DFT results

Calculations on HoAu<sub>4</sub> (space group Pnma, no. 62) with PBE yield a cell volume per atom of 19.6 Å^3/atom. Experimentally, HoAu4 (I4/m) has a volume of 18.48 Å³/atom (diffraction).